Formula  Space group  Method  Average volume per atom [Å³ per atom]  observed
rhombohedral AgSr  R-3m  r2SCAN+SOC  36.7  AgSr (Pnma): volume = 31.59 Å³/atom (diffraction)